Simulation summary

* CrB-type ScSi (Cmcm): DFT (r2SCAN) V/N 18.1 Å³/atom
* LiCrGe2O6 pyroxene: vdW-DF-cx C33 171 GPa, C44 56.4 GPa, C66 63.5 GPa
* cesium (Cs) (Im-3m): DFT (r2SCAN) a 6.275 angstrom [measured: a = 6.076 Å (bcc)]
* A15 V3Ge (Pm-3n): SCAN calculated bandgap 0.00 eV [measured: band gap = 0 eV (A15, a metal, no gap)]
* L12 ScRh3: LAK magnetic moment 0.00 μB/atom
* Nb3Br8 (R-3m): RPBE (remark: it relaxed far from the starting structure; the highest polar mode's) zone-centre transverse optical phonon frequency 285 cm^-1
* cubic SrTiO3 (Pm-3m): BEEF-vdW (remark: the highest polar mode's) zone-centre transverse optical phonon frequency 504 cm^-1
* α-hafnium: r²SCAN0 ΘD 291 K [measured: Debye temperature = 252 K (hex)]
* BaEr2ZnO5 (Pnma): hybrid DFT (HSE06) a 12.226 angstrom, lattice parameter b 5.656 angstrom, unit-cell parameter c 7.016 angstrom [measured: a = 12.303, b = 5.697, c = 7.048 Å (diffraction, on the paper's own axes)]
* vacancy-ordered double perovskite cesium tellurium bromide: HSEsol V/N 35.9 Å³/atom [measured: volume = 35.85 Å³/atom (diffraction)]
* hexaindium heptasulfide (In6S7) (P21/m), using the r²SCAN-relaxed structure: G0W0@HSE06 calculated lowest direct bandgap 1.21 eV [measured: band gap = 0.93 eV (optical band-edge spectroscopy)]
* niobium triselenide (NbSe3) (P21/m): PBE+D3, Reuss's bound, as under hydrostatic pressure K0 48 GPa
* ErSi2 (P6/mmm): optB86b-vdW a 4.086 angstrom, unit-cell parameter c 3.834 angstrom [measured: a = 3.799, c = 4.09 Å (hexagonal, AlB2 type, Si-deficient, also given as ErSi1.7)]
* L21 Cu2MnAl: vdW-DF2 V/N 13.9 Å³/atom [measured: volume = 13.17 Å³/atom (diffraction)]
* Gd(NO3)(OH)2 (P21): LAK a 6.333 angstrom, lattice parameter b 3.757 angstrom, unit-cell parameter c 7.710 angstrom, β 97.30 deg
* thallium tetrathiophosphate (Tl3PS4) (Pnma), cell and ions relaxed in r2SCAN+rVV10: DD-RSH-CAM with spin-orbit coupling calculated lowest direct bandgap 2.73 eV [measured: band gap = 2.0 eV (from S K emission and absorption edges, error 0.2 eV, X-ray emission and absorption)]
* hcp lutetium: HSE06+D3 local spin moment on Lu 0.35 μB
* holmium cobaltite (HoCoO3) (Pnma): vdW-DF-cx enthalpy of formation -2.49 eV per atom
* ThCr2Si2-type LaPd2As2: optB88-vdW V/N 19.9 Å³/atom
* layered monoclinic germanium disulfide: DFT-PBEsol V/N 26.9 Å³/atom [measured: volume = 25.78 Å³/atom (diffraction)]
* wurtzite cadmium selenide: BLYP C33 67.2 GPa, C44 12.8 GPa, C66 14.2 GPa [measured: C33 = 84.3 GPa (hexagonal, single crystal, 298 K), C44 = 13 GPa, C66 = 14.4 GPa (wurtzite, single crystal)]
* rutile manganese(II) fluoride: r²SCAN+D3 (remark: D3 may have made this false) a 4.851 angstrom, unit-cell parameter c 3.287 angstrom [measured: a = 4.88 Å (rutile, X-ray diffraction)]
* honeycomb sodium iridate: optB88-vdW a 5.508 angstrom, lattice parameter b 9.505 angstrom, unit-cell parameter c 5.572 angstrom, β 109.58 deg [measured: a = 5.427, b = 9.395, c = 5.614 Å (monoclinic honeycomb, single crystal, x-ray diffraction, on the paper's own axes)]
* NdScO3 (Pnma): DFT-PBE K0 158 GPa
* ferroselite (iron diselenide): r²SCAN+D3 V/N 16.2 Å³/atom [measured: volume = 16.51 Å³/atom (148 K, diffraction)]
* α-molybdenum trioxide (Pnma): PBE+D3 (remark: D3 may have made this false) enthalpy of formation -1.92 eV per atom [measured: formation enthalpy = -714 kJ/mol]
* ScAg2 (I4/mmm): hybrid DFT (HSE06) a 3.561 angstrom, unit-cell parameter c 8.929 angstrom [measured: a = 3.519, c = 8.992 Å (MoSi2 type)]
* tungsten oxytetrachloride (WOCl4) (I4): r²SCANh a 8.795 angstrom, unit-cell parameter c 3.941 angstrom [measured: a = 8.463, c = 3.989 Å (tetragonal, X-ray powder diffraction)]
* half-Heusler yttrium platinum antimonide: HSEsol calculated bandgap 0.89 eV [measured: band gap = 0.16 eV (high-temperature resistivity)]
* calomel (mercurous chloride): DFT-PBEsol (remark: the highest of several in any direction) zone-centre longitudinal optic mode frequency 280 cm^-1
* tetragonal strontium carbide (I4/mmm): hybrid DFT (HSE06) a 4.108 angstrom, unit-cell parameter c 6.788 angstrom [measured: a = 4.12, c = 6.72 Å (CaC2 type)]
* SmRh2 (Fd-3m): DFT-PBE enthalpy of formation -0.68 eV per atom [measured: formation enthalpy = -197 kJ/mol (by direct synthesis calorimetry)]